| crystal | symmetry | system | lab value | method | calculated bandgap energy [eV] |
|---|---|---|---|---|---|
| vacancy-ordered double perovskite SnK₂Br₆ | Fm3̄m, cubic | - | - | HSE06@PBE | 2.1 |
| PbHfO3 | P4mm | - | PbHfO3 (perovskite, Pbam): band gap = 3.4 eV (optical measurement) | r2SCAN meta-GGA | 2.7 |
| tetragonal In₂NSb | P4̄m2, tetragonal | - | - | HSE03+SOC | 0.0 |
| cubic SnLi₂Pb | Fm3̄m, cubic | shear strain of +4.5% between the [110] and [001] directions | - | DFT (PBE) | 0.0 |
| CdI2-type SnSe₂ | - | under uniaxial strain of +2.25% in the [112̄0] direction | unstrained SnSe2 (1T layered hexagonal (trigonal), P-3m1): band gap = 1.0 eV (optical absorption) | HSE06 hybrid DFT | 0.7 |
| Pb3SnTi2O9 | P4/mmm | - | - | PBE0 | 3.7 |
| Al3PN2 | Cmc21 | - | - | DFT (PBE) | 2.5 |
| GeSi3O8 | P-4 | +0.8% biaxial strain in the (001) plane | - | HSE06@PBE | 7.1 |